Calculated properties

mBEEF run on tetragonal EuSrTi2O6 (I-42m), at 6 GPa finished: volume = 11.6 Å³ per atom
DFT-HSE06 run on rhombohedral BaB2GeO6 (R-3) finished: volume = 11.7 Å³ per atom
DFT-r2SCAN run on NbNi2Si3 (R3m) finished: volume = 14.0 Å³ per atom
DFT-PBEsol run on rutile SnO2 (P42/mnm), +1.6% uniaxial strain along [110] finished: volume = 12.3 Å³ per atom; vs experimental value: unstrained SnO2 (P42/mnm): volume 11.97 Å³/atom (diffraction)
SevenNet-l3i5 (machine-learned potential) run on monoclinic Cs2NiRhS4 (P2/c) finished: volume = 22.7 Å³ per atom
SevenNet-0 (machine-learned potential) run on trigonal BaTiRuO6 (P-31m), at 4.5 GPa finished: volume = 14.3 Å³ per atom
PET-MAD-S 1.6 (machine-learned potential) run on AgAuGa2Se4 (Ama2) finished: volume = 25.0 Å³ per atom
CHGNet 0.3.0 (machine-learned potential) run on SnSeO5 (C2/c), at 3 GPa finished: volume = 14.0 Å³ per atom
HSE06+D3 run on orthorhombic C2H6Cl5SeTa (Cmc21) finished: volume = 18.1 Å³ per atom
DFT-PBEsol run on orthorhombic VHf2TaSi4 (Pmmm) finished: volume = 15.5 Å³ per atom
DFT-HSE06 run on cubic perovskite CaNbO3 (Pm-3m) finished: volume = 12.6 Å³ per atom
DFT-r2SCAN run on orthorhombic NiSiP2 (Ima2) finished: volume = 16.7 Å³ per atom
N12 run on orthorhombic AlGa3N4 (Amm2) finished: volume = 11.4 Å³ per atom
DFT-HSE06 run on monoclinic Ag2HgSiSe3Te (Cm), (010) plane strained biaxially by -0.75% finished: volume = 27.1 Å³ per atom
PET-OMat-S (machine-learned potential) run on scheelite-type calcium molybdenum oxide, at 8 GPa finished: volume = 12.3 Å³ per atom; vs experimental value: CaMoO4 (I41/a) at ambient pressure: volume 12.98 Å³/atom (diffraction)
r²SCAN+rVV10 run on orthorhombic PTe (Cmcm) finished: volume = 24.6 Å³ per atom